Simulation summary

We ran PBE0@PBE on NaSbTe₂ (space group #166) and found that its theoretical Eg^dir is 2.044 eV. Experiment gives NaSbTe2 (alloy, Fm-3m) a band gap of 0.47 eV. When the (110) surface plane of rock salt MgS (space group #225) (9.2 Å thin film) is calculated with r²SCAN+D3(BJ), the theoretical Eg^dir is 2.015 eV. We ran LDA on a freestanding sheet of InBiSb₂Te₆ (space group #8) (layer count 2) and found that its theoretical Eg^dir is 0.528 eV. We ran HSE06@PBE on the (100) surface plane of ordered Sn₀.₅Si₀.₅O₂ (space group #113) (6.7 Å thin film) and found that its theoretical Eg^dir is 3.658 eV. We ran r2SCAN on the (100) surface plane of ordered Ga₀.₄Al₀.₆Sb (space group #44) (4.4 Å thin film) and found that its theoretical Eg^dir is 1.621 eV. When a freestanding sheet of ordered Sb₂S₁.₅Te₁.₅ (space group #8) (layer count 2) is calculated with HSE06@PBE, the theoretical Eg^dir is 0.593 eV. When CdZn4Se5 (space group I-4m2) is calculated with PBE, the theoretical Eg^dir is 0.926 eV. As measured, Cd0.2Zn0.8Se (alloy, zincblende, F-43m) has a band gap of 2.37 eV (film, 300 K, spectroscopic ellipsometry). We ran HSE06@PBE on ordered Sn₀.₂₅Si₀.₇₅C (space group #156) and found that its theoretical Eg^dir is 3.590 eV. When Cu2O (space group Pn-3m) is calculated with LDA, the theoretical Eg^dir is 0.488 eV. In the lab, Cu2O (Pn-3m) shows a band gap of 2.12 eV (300 K). We ran r2SCAN on the (11-20) surface of Al5P3As2 (space group R3m) (7.9 Å film) and found that its theoretical Eg^dir is 1.800 eV. When Rb₂SiF₆ (space group #225) is calculated with HSE06@PBE, the theoretical Eg^dir is 9.604 eV. We ran HSE06@PBE on the (110) surface of MgZnO2 (space group P4/mmm) (12.6 Å film) and found that its theoretical Eg^dir is 4.564 eV. As measured, MgZnO2 (alloy, P63mc) has a band gap of 4.5 eV (film). We ran HSE06@PBE on the (10-10) surface plane of Ga₅InP₃As₃ (space group #157) (12.0 Å thin film) and found that its theoretical Eg^dir is 1.930 eV. We ran PBEsol+U on the (110) surface of rutile TiO2 (space group P42/mnm) (9.7 Å film) and found that its theoretical Eg^dir is 1.664 eV. Measurements on bulk TiO2 (rutile, P42/mnm) find a smallest direct gap of 3.2 eV. When ordered InSe₀.₅S₀.₅ (space group #164) is calculated with HSE06@PBE, the theoretical Eg^dir is 1.190 eV. When the (100) surface plane of HgGeSe₂ (space group #31) (7.8 Å thin film) is calculated with HSE06, the theoretical Eg^dir is 0.814 eV. When a freestanding sheet of ordered Bi₂S₀.₅Se₁.₅Te (space group #12) (layer count 2) is calculated with rSCAN, the theoretical Eg^dir is 0.627 eV. When a freestanding sheet of Bi₃SbTe₆ (space group #8) (layer count 3) is calculated with r²SCAN+D4, the theoretical Eg^dir is 0.680 eV. We ran HSE03 on the (100) surface plane of NbYO₄ (space group #4) (10.2 Å thin film) and found that its theoretical Eg^dir is 3.920 eV. Experimentally, bulk NbYO4 (monoclinic fergusonite, C2/c) has a band gap of 4.55 eV (powder, UV-vis diffuse reflectance). We ran revPBE on the (100) surface plane of AlGaS₃ (space group #12) (22.7 Å thin film) and found that its theoretical Eg^dir is 0.951 eV. We ran PBEsol on the (100) surface of GaAlWO6 (space group P-421m) (9.2 Å film) and found that its theoretical Eg^dir is 1.273 eV. When the (001) surface plane of α-cristobalite GeO₂ (space group #92) (10.8 Å thin film) is calculated with HSE06@PBE, the theoretical Eg^dir is 4.068 eV. In experiments on bulk GeO2 (rutile, P42/mnm), the band gap is 4.68 eV. We ran PBE on the (11-20) surface plane of CuPt-ordered In₀.₅Ga₀.₅Sb (space group #160) (9.1 Å thin film) and found that its theoretical Eg^dir is 0.752 eV. Measurements on bulk In0.5Ga0.5Sb (alloy, F-43m) find a band gap of 0.43 eV. When a freestanding sheet of orthorhombic GeSe (layer count 3) is calculated with rev-vdW-DF2, the theoretical Eg^dir is 0.921 eV. When GeSe (Pnma) is measured, the smallest direct gap is 1.52 eV (nanostructure, 4 layers, diffuse reflectance). When a (001) surface slab of HfO₂ (slab thickness of about 8 Å) is calculated with HSE06@PBE, the theoretical Eg^dir is 4.837 eV. When the (001) surface of scheelite-type PbWO4 (space group I41/a) (14.9 Å film) is calculated with r2SCAN, the theoretical Eg^dir is 3.684 eV. In the lab, bulk PbWO4 (scheelite, I41/a) shows a band gap of 3.9 eV. When the (110) surface plane of ordered Ge₀.₅Si₀.₅O₂ (space group #20) (10.0 Å thin film) is calculated with PBE0@PBE, the theoretical Eg^dir is 6.607 eV. We ran HSE06 on the (110) surface of SiCO4 (space group C2221) (9.0 Å film) and found that its theoretical Eg^dir is 6.761 eV. When the (010) surface plane of ordered PbZr₀.₅Ti₀.₅O₃ (space group #38) (12.0 Å thin film) is calculated with HSEsol, the theoretical Eg^dir is 3.425 eV. When the (11-20) surface of A-type Y2O3 (space group P-3m1) (7.3 Å film) is calculated with HSE06@PBE, the theoretical Eg^dir is 4.339 eV. In the lab, bulk Y2O3 (Ia-3) shows a band gap of 5.6 eV (approximate). When a freestanding sheet of ZrSeTe (space group #160) (layer number N = 1) is calculated with PBE, the theoretical Eg^dir is 0.641 eV. We ran HSEsol on the (110) surface plane of ordered HgSe₀.₅Te₀.₅ (space group #26) (3.9 Å thin film) and found that its theoretical Eg^dir is 1.562 eV.